Computed values

r2SCAN gives cubic ZrIrBi (No. 216) (remark: without LO-TO splitting) a highest zone-center phonon frequency of 182 cm-1. r2SCAN predicts that cubic HgAt (No. 216) (on the lattice of AgAt) (remark: without LO-TO splitting) has a highest zone-center phonon frequency of 100 cm-1. HSE06 predicts that CrNi2 (P63/mmc) (on the lattice of CrRh2) (remark: doubtful; without LO-TO splitting) has a highest zone-center phonon frequency of 247 cm-1. PBEsol predicts that Sc6O (P-31m) (remark: without LO-TO splitting) has a highest zone-center phonon frequency of 376 cm-1. PET-OMAD-S+D3(BJ) (machine-learned potential) gives triclinic ordered Zn0.5Cd0.5Se0.25S0.75 (No. 1) (remark: without LO-TO splitting) a highest zone-center phonon frequency of 347 cm-1. PBEsol predicts that Al4GaN5 (Immm) (-1.2% biaxial strain in the (001) plane) (remark: without LO-TO splitting) has a highest zone-center phonon frequency of 781 cm-1. PBEsol gives tetragonal MgTaCo2 (No. 123) (remark: without LO-TO splitting) a highest zone-center phonon frequency of 312 cm-1. r2SCAN predicts that HgZn3Te4 (Amm2) (remark: without LO-TO splitting) has a highest zone-center phonon frequency of 175 cm-1. PBEsol predicts that rhombohedral YAlCO (No. 166) (remark: without LO-TO splitting) has a highest zone-center phonon frequency of 752 cm-1. r2SCAN gives SrRhCoP2 (I-4m2) (remark: without LO-TO splitting) a highest zone-center phonon frequency of 376 cm-1. PET-OMAD-S (machine-learned potential) predicts that B1 cadmium(II) oxide (+0.8% biaxial strain in the (001) plane) (remark: without LO-TO splitting) has a highest zone-center phonon frequency of 284 cm-1. In experiments on unstrained CdO (rocksalt, Fm-3m), the highest zone-centre phonon is 262 cm⁻¹ (infrared measurements). r2SCAN+D3(BJ) predicts that CdI2-type silicon disulfide (+0.5% uniaxial strain along [11-20]) (remark: without LO-TO splitting) has a highest zone-center phonon frequency of 577 cm-1. In experiments on unstrained SiS2 (bulk chain structure of edge-sharing tetrahedra, Ibam), the highest zone-centre phonon is 630 cm⁻¹ (Raman). PET-OMAD-S (machine-learned potential) gives rhombohedral yttrium scandate (No. 161) (remark: without LO-TO splitting) a highest zone-center phonon frequency of 634 cm-1. rVV10 predicts that trigonal TaV3S4Se4 (No. 156) (remark: without LO-TO splitting) has a highest zone-center phonon frequency of 371 cm-1. MACE-MPA-0 (machine-learned potential) gives CuAuCdGeS3Te (P1) (at 4 GPa) (remark: without LO-TO splitting) a highest zone-center phonon frequency of 336 cm-1. r2SCAN+D3(BJ) gives trigonal TiPtS2Se2 (No. 156) (-1% uniaxial strain along [1-100]) (remark: without LO-TO splitting) a highest zone-center phonon frequency of 350 cm-1. r2SCAN predicts that tetragonal Cd4Bi2O (No. 139) (remark: without LO-TO splitting) has a highest zone-center phonon frequency of 275 cm-1. LDA gives rhombohedral Sc2GeS (No. 166) (remark: without LO-TO splitting) a highest zone-center phonon frequency of 322 cm-1. HSE06 gives cubic Na2Rh (No. 225) (remark: doubtful; without LO-TO splitting) a highest zone-center phonon frequency of 119 cm-1. r2SCAN+D3(BJ) gives tetragonal selenium(IV) oxide (No. 135) (-2% biaxial strain in the (001) plane) (remark: without LO-TO splitting) a highest zone-center phonon frequency of 944 cm-1. vdW-DF3-opt1 predicts that cubic ordered Mg0.75Cd0.25O (No. 215) (remark: without LO-TO splitting) has a highest zone-center phonon frequency of 521 cm-1. PET-OMat-S (machine-learned potential) gives tetragonal Cs2HgS2 (No. 139) (remark: without LO-TO splitting) a highest zone-center phonon frequency of 358 cm-1. vdW-DF3-opt1 predicts that tetragonal ZrIr2Zn (No. 123) (remark: without LO-TO splitting) has a highest zone-center phonon frequency of 222 cm-1. HSE06 predicts that tetragonal InSn (No. 123) (remark: without LO-TO splitting) has a highest zone-center phonon frequency of 79 cm-1. EAM (force field) predicts that TiCu4Al (Cmmm) (remark: without LO-TO splitting) has a highest zone-center phonon frequency of 284 cm-1. PBEsol gives tetragonal Cu2IrZn (No. 123) (remark: without LO-TO splitting) a highest zone-center phonon frequency of 244 cm-1. GFN1-xTB (tight binding) gives GaAl3As3Bi (Pmm2) (remark: without LO-TO splitting) a highest zone-center phonon frequency of 325 cm-1. MACE-MPA-0 (machine-learned potential) gives tetragonal AgNi2VS4 (No. 111) (+2.4% uniaxial strain along [110]) (remark: without LO-TO splitting) a highest zone-center phonon frequency of 369 cm-1. PBEsol gives tetragonal Cs5CuO2Te (No. 123) (at 0.5 GPa) (remark: without LO-TO splitting) a highest zone-center phonon frequency of 617 cm-1. r2SCAN gives GaAl3N2P2 (Cmm2) (remark: without LO-TO splitting) a highest zone-center phonon frequency of 552 cm-1. MACE-MPA-0+D3(BJ) (machine-learned potential) gives trigonal Hf2TiS6 (No. 164) (+2% biaxial strain in the (0001) plane) (remark: without LO-TO splitting) a highest zone-center phonon frequency of 332 cm-1. HSE06 predicts that alpha-titanium (No. 194) (+1% uniaxial strain along [11-20], other dimensions held) (remark: without LO-TO splitting) has a highest zone-center phonon frequency of 179 cm-1.